Q: What does DFT (PBEsol) give for AgZn [#123] (+3% shear strain between [110] and [001])?
A: The mean density of states in a window of roughly ±0.2 eV centred on EF is 0.242 states/eV per atom, the mean Fermi velocity ⟨vF⟩ is 14.31 10⁵ m/s, the strain-induced change in total energy is 2.403 meV atom⁻¹ and the shearing stress (τ) is 1.821 GPa.

Task: estimate the DFT (PBE) result for hexagonal close-packed nickel (-1.6% biaxial strain in the (11-20) plane).
Answer: mean density of states in a window of roughly ±0.2 eV centred on EF 1.946 states/eV per atom, mean Fermi velocity ⟨vF⟩ 2.157 10⁵ m/s, spin polarisation near the Fermi level -83.01 % and highest spin magnetic moment among all atomic sites 0.680 Bohr magnetons
As measured, unstrained Ni (Fm-3m) has an ordered moment of 0.6 μB (for Ni, reduced to saturation at 0 K).

Q: What does WC give for iridium oxide (IrO₂) [#136] (+2% uniaxial strain along [001])?
A: The mean density of states in a window of roughly ±0.2 eV centred on EF is 0.481 states/eV per atom.

Q: What does r2SCAN meta-GGA give for a free-standing 2D crystal of Ge₂PbC₃?
A: The mean density of states in a window of roughly ±0.2 eV centred on EF is 0.158 states/eV per atom.

Q: What does PW91 give for SrZn2Ga2 [P4/nmm]?
A: The mean density of states in a window of roughly ±0.2 eV centred on EF is 0.357 states/eV per atom.

Q: What does DFT (PBE) give for cubic double perovskite strontium chromium rhenium oxide (+0.5% biaxial strain in the (001) plane) (remark: doubtful)?
A: The mean density of states in a window of roughly ±0.2 eV centred on EF is 0.257 states/eV per atom, the spin polarisation near the Fermi level is -99.96 %, the highest spin magnetic moment among all atomic sites is 2.339 Bohr magnetons, the strain-induced change in total energy is 0.489 meV atom⁻¹ and the average in-plane stress (tensile positive) is 1.569 GPa.

Task: estimate the DFT (PBE) result for InBSeF₄ [#216] (remark: doubtful).
Answer: mean density of states in a window of roughly ±0.2 eV centred on EF 0.081 states/eV per atom

Q: What does DFT (PBEsol) give for Ta₆AgAl [#200] (+1.5% biaxial strain in the (001) plane)?
A: The mean density of states in a window of roughly ±0.2 eV centred on EF is 1.383 states/eV per atom.

Task: estimate the DFT (PBE) result for half-Heusler LiInSn (remark: doubtful).
Answer: mean density of states in a window of roughly ±0.2 eV centred on EF 0.072 states/eV per atom

Q: What does DFT (PBEsol) give for NbSi3C4 [P3m1]?
A: The mean density of states in a window of roughly ±0.2 eV centred on EF is 0.422 states/eV per atom.

Task: estimate the DFT (PBE) result for CsCl-type osmium monosilicide (remark: doubtful).
Answer: mean density of states in a window of roughly ±0.2 eV centred on EF 0.153 states/eV per atom

Task: estimate the DFT (PBEsol) result for RbO [#216].
Answer: mean density of states in a window of roughly ±0.2 eV centred on EF 4.472 states/eV per atom, mean Fermi velocity ⟨vF⟩ 0.713 10⁵ m/s and structural energy difference relative to the P-62m form 763.7 meV atom⁻¹

Q: What does DFT (PBEsol) give for TaVN₂ [#8]?
A: The mean density of states in a window of roughly ±0.2 eV centred on EF is 0.418 states/eV per atom.

Q: What does PBE+SOC give for WRe [#166] (at 16 GPa)?
A: The mean density of states in a window of roughly ±0.2 eV centred on EF is 0.899 states/eV per atom.

Task: estimate the DFT (PBE) result for FeB-type titanium monosilicide [#62] (+2% uniaxial strain along [001], other dimensions held).
Answer: mean density of states in a window of roughly ±0.2 eV centred on EF 0.332 states/eV per atom

Q: What does PBE+D2 give for CoCuAl [P3m1]?
A: The mean density of states in a window of roughly ±0.2 eV centred on EF is 0.878 states/eV per atom, the mean Fermi velocity ⟨vF⟩ is 2.512 10⁵ m/s, the spin polarisation near the Fermi level is -53.95 % and the highest spin magnetic moment among all atomic sites is 1.290 Bohr magnetons.